When Au1 K3 O2 in Ibam (constrained to the K3AgO2 lattice) is calculated with HSE06 (remark: without LO-TO splitting), the highest Γ-point phonon frequency is 494 1/cm.

We ran HSE06+D3 on Cd1 I6 Pb2 in P-31m (remark: without LO-TO splitting) and found that its highest Γ-point phonon frequency is 118 1/cm.

We ran PBEsol on Ba1 O3 in Aea2 (at 5 GPa) (remark: without LO-TO splitting) and found that its highest Γ-point phonon frequency is 935 1/cm.

We ran PBEsol on As1 O2 Sc2 in I4/mmm (remark: without LO-TO splitting) and found that its highest Γ-point phonon frequency is 630 1/cm.

We ran r²SCAN on In1 Y2 Zn1 in P4/mmm (+1.2% [001] uniaxial strain) (remark: without LO-TO splitting) and found that its highest Γ-point phonon frequency is 152 1/cm.

We ran r²SCAN on Li2AgAuZrS4 in I222 (remark: without LO-TO splitting) and found that its highest Γ-point phonon frequency is 384 1/cm.

When antiperovskite La3InO in Pm-3m (at 0.5 GPa) is calculated with HSE06 (remark: without LO-TO splitting), the highest Γ-point phonon frequency is 344 1/cm.

When NbIr3 in P63/mmc (on the lattice of WIr3) is calculated with HSE06 (remark: without LO-TO splitting), the highest Γ-point phonon frequency is 239 1/cm.

When InLaAg2 in Fm-3m is calculated with PBEsol (remark: without LO-TO splitting), the highest Γ-point phonon frequency is 135 1/cm.

When Be1 Se3 Te1 Zn3 in R3m is calculated with r²SCAN (remark: without LO-TO splitting), the highest Γ-point phonon frequency is 482 1/cm.

In experiments on CO2 (alpha-CO2 (cubic), Pa-3), the highest zone-centre phonon is 2344 cm⁻¹ (film, 65 K, infrared transmission spectroscopy). When CO2 in R-3c (at 2 GPa) is calculated with HSE06+D3(BJ) (remark: without LO-TO splitting), the highest Γ-point phonon frequency is 2458 1/cm.

We ran PET-OMat-S (machine-learned potential) on Al2 Ga1 Sb3 in I-4m2 (at 1.5 GPa) (remark: without LO-TO splitting) and found that its highest Γ-point phonon frequency is 340 1/cm.